DFT results

r²SCAN predicts that Ca2NiAs (space group Cmcm) has a largest local moment of 0.22 μ_B, a saturation magnetisation μ_0M_s of 0.00 T, an unsigned degree of spin polarisation at EF of 0.0 % and an energetic preference for ferromagnetism over the lowest-lying alternative ordering of -48 meV per magnetic atom.
r²SCAN gives KBaSb2O6 (space group Fm-3m) a mean interband contribution to Im ε between 800 and 2500 nm of 0.0, a volume-normalized absorption cross-section of a small spherical particle in water, averaged over λ = 700–1350 nm of 52.2 μm² per μm³ and a volume-normalized absorption cross-section of a small spherical particle in water, averaged over λ = 400–700 nm of 2.3 μm² per μm³.
HSE06 gives HgSbO3 (space group P-31m) an atomic volume of 18 A^3/atom.
r²SCAN gives KTm2PS2 (space group P-3m1) an atomic volume of 24 A^3/atom.
r²SCAN gives Pd5Bi (space group P-62m) a net spin moment of 0.0 μ_B/atom.
Experimentally, PbV2O6 (Pnma) has a band gap of 2.6 eV. r2SCAN with spin-orbit coupling predicts that lead metavanadate (space group P-3) has a r2SCAN+SOC band gap of 1.85 eV.
r²SCAN predicts that Ca3Lu6Cu5Si5 (space group P-6m2) has a net spin moment of 0.0 μ_B/atom.
LDA predicts that LaBeGa (space group P-6m2) has an atomic volume of 20 A^3/atom.
r²SCAN predicts that NaAgI2 (space group Pmn2_1) has a maximum thickness-mode coupling k_t² for longitudinal bulk acoustic waves of 10.5 % and a highest longitudinal piezoelectric stress constant of 0.33 C/m2.
HSE06 gives MgGeO2F2 (space group Cmmm) a calculated band gap Eg of 5.5 eV.
HSE06 gives KCO2(NO3) (space group P1) a calculated lowest direct bandgap of 5.39 eV.
r2SCAN+rVV10 predicts that CaTe2 (space group Pa-3) has a calculated band gap Eg of 2.0 eV.